First-principles data

Ir3CuAl6 [P3m1], +1% biaxial strain in the (0001) plane by DFT (r2SCAN) → mean atomic volume 16 Å3/atom
Rb4TeSSe4 [Cm], +0.8% biaxial strain in the (100) plane by hybrid DFT (HSE06) → largest Te–ligand distance in the first coordination shell 2.541 Å
SrCaO2 [R-3m], -1% biaxial strain in the (0001) plane by DFT-PBEsol → calculated electronic band gap 3.2 eV
SnZn3Se2Te2 [P4/mmm] by AM05 → calculated electronic band gap 0.0 eV
CaS2C2O6F6 [R-3] by SevenNet-0+D3(BJ) (machine-learned potential) → ΔE_f -1.8 eV per atom
Pb3MgSe2Te2 [R3m] by GFN1-xTB (tight binding) → elastic stiffness constant C44 45.57 GPa, Poisson's ratio (Voigt–Reuss–Hill average) 0.332, isotropic aggregate V_P 3.639 km s⁻¹, polycrystalline shear wave velocity 1.826 km s⁻¹, elastic Debye temperature θ_D 205.3 K
V2Sn3S6Se4 [P3m1] by DFT (LDA) → spin polarisation near the Fermi level 68.02 %, largest local magnetic moment (spin contribution) 1.250 μB
chalcopyrite GaCuTe2 by DFT (r2SCAN) → calculated minimum vertical band gap 0.724 eV; vs lab value: band gap = 1.24 eV (at about 300 K)